Computed values

| formula | symmetry | case | method | remark | result | measured |
|---|---|---|---|---|---|---|
| YScAlN3 | P3m1 | - | DFT (r2SCAN) | - | effective mass of electrons 0.32 m₀ | - |
| rhombohedral SnCd4S4Se | R3m | with the lattice vectors of SnGe4S4Se | rev-vdW-DF2 | doubtful: the result may have an error that comes from the set-up or the analysis | mean first-shell distance ⟨R⟩ for the Cd site 2.750 Å | - |
| hexagonal BN | - | under 1.5 GPa pressure | GFN1-xTB (tight binding) | - | effective mass of electrons 0.59 m₀ | - |
| MnAgAl2 | P4/mmm | on the lattice of MnNiAl2 | DFT-PBE | - | density of states within about 0.2 eV of the Fermi energy 0.490 states/eV per atom; mean Fermi velocity ⟨vF⟩ 3.795 10⁵ m/s; spin polarization ratio near the Fermi energy -55.66 %; largest local magnetic moment (spin contribution) 1.278 μB | - |
| hexagonal Lu2GaBiO6 | P-6m2 | - | DFT (LDA) | - | crystallographic density Dx 8.848 g cm⁻³; mean nearest-neighbor separation 2.088 Å; unit-cell edge length a 3.644 Å; c-axis length 11.82 Å; average Bi-site bond length (5 nearest neighbors) 2.197 Å | - |
| Ba2TiSnO6 | P4/mmm | +3% uniaxial strain along [001], other dimensions held | PET-MAD-S 1.6 (machine-learned potential) | - | total energy per atom referenced to zero strain 10.19 meV atom⁻¹; axial stress under uniaxial loading (tensile positive) 7.649 GPa | - |
| rhombohedral In2CS | R3m | - | vdW-DF2 | - | shear modulus (VRH average) 23.35 GPa; VRH Young's modulus 60.17 GPa; C11 93.86 GPa; C12 33.12 GPa; C13 20.86 GPa; C33 90.78 GPa | - |
| monoclinic GeSiO4 | Pc | uniaxial ε_[010] = +1.5%, ε⊥ = 0 | DFT-PBE | - | effective mass of electrons 0.63 m₀ | - |
| cubic In4As3P | P-43m | - | DFT (LDA) | doubtful | shear modulus (VRH average) 23.96 GPa; VRH Young's modulus 63.70 GPa; C11 84.29 GPa; C12 51.29 GPa; C44 30.76 GPa; Poisson's ratio (Hill) 0.330 | - |
| cubic Ca | Im-3m | - | PET-MAD-S 1.6 (machine-learned potential) | - | volume per atom 42.8 Å³ per atom | Ca (Fm-3m): volume = 43.34 Å³/atom (diffraction) |
| rhombohedral Hg2Zn5S6Te | R3m | - | SevenNet-l3i5 (machine-learned potential) | - | lowest Γ-point phonon frequency excluding acoustic modes (imaginary reported as negative) 19.47 cm-1 | - |
| SiGe | Imm2 | -1.5% biaxial strain in the (001) plane | DFT (r2SCAN) | - | total energy per atom referenced to zero strain 5.344 meV atom⁻¹; avg. in-plane stress (+ = tension) -2.550 GPa | - |
| orthorhombic Cd4HgTe5 | Imm2 | - | DFT (LDA) | - | volume per atom 33.6 Å³ per atom | - |
| trigonal ZnTiBi2 | P3m1 | - | DFT (LDA) | - | theoretical minimum direct band gap 0.686 eV | - |
| hexagonal Ga2TeSe | P-6m2 | uniaxial strain ∥ [11-20]: -1.6% | PBE+D3(BJ) | - | c-axis length 16.34 Å; crystallographic density Dx 5.313 g cm⁻³; mean nearest-neighbor separation 2.511 Å; shortest Ga–X distance (X in the first shell) 2.437 Å; longest Ga bond length in the first coordination shell 2.639 Å; average lateral strain 0.355 % | - |
| orthorhombic CSi3O8 | Fmm2 | - | DFT (LDA) | - | volume per atom 15.2 Å³ per atom | - |
| tetragonal WS3 | P4/mbm | - | PET-OMat-S (machine-learned potential) | doubtful: it relaxed to a cell whose proportions differ from the given one's by over 8% | E_form -0.24 eV per atom | - |
| orthorhombic Ni3AgCu2Sn2 | Cmmm | +1.6% equibiaxial strain in (100), other strain components zero | DFT-PBE | - | mean nearest-neighbor separation 2.656 Å; shortest Sn–X distance (X in the first shell) 2.610 Å; longest Sn bond length in the first coordination shell 2.950 Å | - |
| 4H diamond (C) | - | uniaxial strain ∥ [0001]: -0.8% | rSCAN | - | theoretical minimum direct band gap 5.487 eV | unstrained C (diamond, Fd-3m): smallest direct gap = 7.3 eV |
| monoclinic YScGa4N6 | Cm | biaxial ε∥ = -1.6%, (100) plane | DFT (LDA) | - | theoretical minimum direct band gap 2.744 eV | - |
| Zr2CS MAX phase | P63/mmc | biaxial ε∥ = -1.2%, (11-20) plane | PW91 | - | density of states within about 0.2 eV of the Fermi energy 0.204 states/eV per atom | - |
| orthorhombic Cs2PbSnI6 | Pmc21 | biaxial ε∥ = -0.75%, (001) plane | HSE06@PBE | - | theoretical minimum direct band gap 2.771 eV | Cs2PbSnI6 (alloy, Pnma): band gap = 1.35 eV (film, optical absorption onset) |
| PbBiInTe4 | I-4m2 | - | DFT (r2SCAN) | doubtful | density of states within about 0.2 eV of the Fermi energy 0.225 states/eV per atom | - |
| orthorhombic ZrTaGe2 | Pmmm | with the lattice vectors of ZrTaSi2 | DFT-PBE | - | Debye temperature from elastic wave velocities 341.3 K | - |